Computed values

crystal; space group; case; measured; theory; remark; result
Ca3La3Sn4; Amm2; Y substituting for La (site 1 of 2), 1 in 9; -; r2SCAN meta-GGA; -; ΔE_sub 0.31 eV
GdGa2; P6/mmm; -; formation enthalpy = -218.4 kJ/mol (high-temperature direct synthesis calorimetry); r2SCAN meta-GGA; -; E_form -0.74 eV atom⁻¹
Sr2Ca2SO3; Imm2; -; -; r2SCAN meta-GGA; doubtful: the cell and its end members may not have kept one structure; mixing enthalpy with respect to I41/amd SrCaO2 and I41/amd SrCaS2 175.5 meV per atom
VSiSb; P4/nmm; (100) face, 8.8 Å thick film; -; MVS; doubtful; "density of electronic states g(E) within roughly 0.2 eV on either side of the Fermi level 0.523 states/eV per atom; DOS spin polarization near E_F -21.20 %; max. atomic spin moment m_s 1.620 μ_B"
ScHf5C6; -; (010) film, t_film ≈ 10 Å, surface ∥ parent {110}_cubic, outermost Hf → Ta; -; SCAN+rVV10; -; density of electronic states g(E) within roughly 0.2 eV on either side of the Fermi level 0.466 states/eV per atom
Ti2RuNiSb2; I-42d; -; -; DFT (PBEsol); without LO-TO splitting; highest Γ-point phonon frequency 287 cm⁻¹
ScInS2; P63/mmc; Te substituting for S, 1 in 16; -; DFT (PBEsol); -; "calculated maximum bandgap in the neighbourhood of the Fermi energy 0.521 eV; calculated occupied-unoccupied gap 0.521 eV"
La4YIn5; P4/mmm; (110) surface, 5.4 Å film; -; r2SCAN meta-GGA; -; E_vac − E_F 2.92 eV
CaRhSi; P4/nmm; (100) surface, 6.1 Å film; -; DFT-LDA; doubtful; density of electronic states g(E) within roughly 0.2 eV on either side of the Fermi level 0.678 states/eV per atom
SrLaTi2O6; I-42m; neutral vacant O site (4-fold site), periodic cell with 40 atoms; -; HSE06 hybrid DFT; -; density of electronic states g(E) within roughly 0.4 eV on either side of the Fermi level 0.266 states/eV per atom
PtAl4Ge; P4/mmm; (101) face, 3.4 Å thick film; -; MS1; -; density of electronic states g(E) within roughly 0.2 eV on either side of the Fermi level 0.270 states/eV per atom
Ru4FeGa5; P4/mmm; -; -; DFT (PBEsol); -; E_form -0.27 eV atom⁻¹
Rb3HCl2; -; (11-20) film, t_film ≈ 9 Å, surface ∥ parent {110}_cubic, outermost Rb → K; -; DFT (PBEsol); -; "separation of the outermost nuclei along the surface normal 6.817 Å; separation between a replacement atom and the closest atom in the rest of the thin film 3.017 Å"
La5As4Bi; R-3m; neutral La vacancy (site 2 of 3), 40-atom cell, from the pure elements; -; r2SCAN meta-GGA; -; formation enthalpy 6.04 eV
CoCu4; -; (0001) film, t_film ≈ 10 Å, surface ∥ parent {111}_cubic, outermost Cu → Fe; -; rVV10+SOC; -; E_vac − E_F 5.47 eV
Ge3Si4C3; Cm; neutral vacant Ge site (next to 4 Si), 30-atom cell, chemical potentials of the pure elements; -; HSE06 hybrid DFT; doubtful: it includes the strain energy of another functional's geometry; formation enthalpy 0.42 eV